DFT results

r2SCAN meta-GGA run on Co3Ga (space group I4/mmm) finished: mean atomic volume = 11.4 Å3/atom
HSE06 hybrid DFT run on La3AuS6 (space group P-1), -3.6% biaxial strain parallel to (001) finished: lattice constant a = 4.399 Å, cell length b = 6.603 Å, lattice constant c = 8.911 Å, crystallographic density D_x = 5.306 g/cm3, mean distance to the closest neighbouring atom = 2.579 Å, d_min(S–first shell) = 2.347 Å
PET-OMAD-S (machine-learned potential) run on cubic diamond (C), applied [001]–[110] shear of +1.12% finished: lowest zone-center optical phonon frequency (negative if imaginary) = 1257 cm⁻¹
DFT-LDA run on CdGa2SiAs4 (space group I-42m) finished: formation energy = -0.21 eV per atom
GGA-PBEsol run on Al3PAs2 (space group I-4m2) finished: static dielectric constant κ = 11.2
HSE06 hybrid DFT run on SnSi3 (space group Pmmn), -0.75% biaxial strain parallel to (010) finished: lattice constant a = 4.000 Å, cell length b = 8.108 Å, lattice constant c = 5.692 Å, crystallographic density D_x = 3.651 g/cm3, mean distance to the closest neighbouring atom = 2.395 Å, d_min(Sn–first shell) = 2.547 Å
ωB97X run on Na2CuAg3Cl6 (space group C2), -3.6% biaxial strain parallel to (100) finished: computed E_g = 7.45 eV
GGA-PBEsol run on Rb2AgInBr4 (space group P2/m) finished: lowest zone-center optical phonon frequency (negative if imaginary) = -30.29 cm⁻¹, mean clamped-ion dielectric constant = 3.884, direction-averaged n(0) = 1.971
HSE06 hybrid DFT run on CaAl3Au4 (space group P4/mmm) finished: mean atomic volume = 17.9 Å3/atom
PET-OMAD-S (machine-learned potential) run on Mg2Zn3S3Te2 (space group R3m) finished: mean atomic volume = 24.1 Å3/atom
r2SCAN meta-GGA run on Ta3AlC2 MAX phase, at 4 gigapascals finished: mean atomic volume = 13.0 Å3/atom; vs experimental value: Ta3AlC2 (P63/mmc) at ambient pressure: volume 13.32 Å³/atom (293 K, diffraction)
r2SCAN meta-GGA run on GaPV2O8 (space group C2/m), in the unit cell of AlGaV2O8 finished: lowest zone-center optical phonon frequency (negative if imaginary) = 131.2 cm⁻¹
r2SCAN meta-GGA run on AuCu2Zn (space group P4/mmm) finished: lattice constant a = 3.815 Å, crystallographic density D_x = 11.96 g/cm3, mean distance to the closest neighbouring atom = 2.663 Å
GGA-PBEsol run on Pb7S2Se2Te3 (space group R-3m) finished: electron band mass = 0.12 mₑ
GGA-PBEsol run on W2AlNi (space group Pmm2) finished: mean atomic volume = 14.1 Å3/atom
PET-MAD-S 1.6 (machine-learned potential) run on CaGa2S4 (space group Cccm) finished: mean atomic volume = 22.2 Å3/atom; vs experimental value: CaGa2S4 (P21/c): volume 22.55 Å³/atom (270 K, diffraction)
GGA-PBEsol run on In4LiI5 (space group R-3m), in the unit cell of Ag4LiI5 finished: computed E_g = 0.00 eV
r2SCAN meta-GGA run on LaY2CuO6 (space group Pm) finished: La–neighbour distance averaged over the 6 closest atoms = 2.392 Å, Y–neighbour distance averaged over the 6 closest atoms = 2.340 Å
vdW-DF-cx run on Ti3TaO (space group Pm-3m) (remark: without LO-TO splitting) finished: top zone-centre optical mode = 566 cm⁻¹
r2SCAN meta-GGA run on LaPtPdAu (space group Pmmm) finished: mean atomic volume = 19.5 Å3/atom
r2SCAN meta-GGA run on CdZn3S3Se (space group R3m) finished: mean atomic volume = 21.7 Å3/atom
BEEF-vdW run on RbScO2 (space group P6_3/mmc) (remark: without LO-TO splitting) finished: top zone-centre optical mode = 567 cm⁻¹
GGA-PBEsol run on delafossite AgInO2, uniaxial strain ε = -2.4% along [1-100] (remark: without LO-TO splitting) finished: top zone-centre optical mode = 604 cm⁻¹; vs experimental value: unstrained AgInO2 (3-layer polytype, R-3m): highest zone-centre phonon 614 cm⁻¹ (powder, Raman)
GGA-PBEsol run on SO2 (space group Ima2) (remark: without LO-TO splitting) finished: top zone-centre optical mode = 1290 cm⁻¹; vs experimental value: SO2 (Aea2): highest zone-centre phonon 1322 cm⁻¹ (infrared absorption)